zircon-type YVO4 was studied in DFT-PBEsol, where its shear modulus (Hill average) equals 50.70 GPa, its Young's modulus (Hill average) equals 135.5 GPa, its elastic constant C11 equals 248.2 GPa, its elastic constant C12 equals 50.72 GPa, its elastic constant C13 equals 87.29 GPa and its elastic constant C33 equals 316.2 GPa. Experiment gives it a Young's modulus of 133 GPa, a C11 of 244.5 GPa (zircon, 300 K, ultrasonic), a C12 of 48.9 GPa, a C13 of 81.2 GPa and a C33 of 313.7 GPa (zircon, 300 K, ultrasonic). Ta2Mo3W (Cmmm, #65) was studied in PET-OMat-S (machine-learned potential), where its shear modulus (Hill average) equals 87.25 GPa, its Young's modulus (Hill average) equals 233.5 GPa, its highest zone-centre vibration of the computed cell equals 237.5 cm⁻¹, its energy of mixing from Ta5W and Mo5W in the Cmmm structure equals -136.5 meV/atom, its Poisson's ratio (Hill average) equals 0.338 and its longitudinal speed of sound in a polycrystal equals 5.058 km/s. Ta2NbAu6 (R-3m, #166) was studied in PET-MAD-S 1.6 (machine-learned potential), where its shear modulus (Hill average) equals 64.59 GPa, its Young's modulus (Hill average) equals 173.1 GPa, its highest zone-centre vibration of the computed cell equals 192.6 cm⁻¹, its energy of mixing from NbAu2 and TaAu2 in the P6/mmm structure equals 0.304 meV/atom, its Poisson's ratio (Hill average) equals 0.340 and its longitudinal speed of sound in a polycrystal equals 3.890 km/s. Within PET-OMat-S (machine-learned potential), Na4Ni5Pd (Cm) is found to have a shear modulus (Hill average) of 23.15 GPa, a Young's modulus (Hill average) of 60.39 GPa, a highest zone-centre vibration of the computed cell of 299.5 cm⁻¹, an energy of mixing from Na2Pd3 and Na2Ni3 in the Immm structure of -2.273 meV/atom, a Poisson's ratio (Hill average) of 0.304 and a longitudinal speed of sound in a polycrystal of 4.244 km/s. In5AlP4As2 (P3m1) was studied in PET-MAD-S 1.6 (machine-learned potential), where its shear modulus (Hill average) equals 29.17 GPa, its Young's modulus (Hill average) equals 75.09 GPa, its elastic constant C11 equals 97.42 GPa, its elastic constant C12 equals 40.59 GPa, its elastic constant C13 equals 28.83 GPa and its elastic constant C33 equals 140.8 GPa. Co3CuAl4 (P4/mmm) was studied in SevenNet-0 (machine-learned potential), where its shear modulus (Hill average) equals 48.73 GPa, its Young's modulus (Hill average) equals 132.1 GPa, its elastic constant C11 equals 194.7 GPa, its elastic constant C12 equals 130.6 GPa, its elastic constant C13 equals 134.0 GPa and its elastic constant C33 equals 183.3 GPa. Ta4AlGa (I422, #97) was studied in PET-MAD-S 1.6 (machine-learned potential), where its shear modulus (Hill average) equals 87.29 GPa, its Young's modulus (Hill average) equals 223.4 GPa, its elastic constant C11 equals 266.1 GPa, its elastic constant C12 equals 147.4 GPa, its elastic constant C13 equals 102.2 GPa and its elastic constant C33 equals 288.6 GPa. Ca2SbBr (R-3m) was studied in PET-OMAD-S (machine-learned potential), where its shear modulus (Hill average) equals 16.62 GPa, its Young's modulus (Hill average) equals 41.44 GPa, its elastic constant C11 equals 54.48 GPa, its elastic constant C12 equals 23.51 GPa, its elastic constant C13 equals 13.60 GPa and its elastic constant C33 equals 40.32 GPa.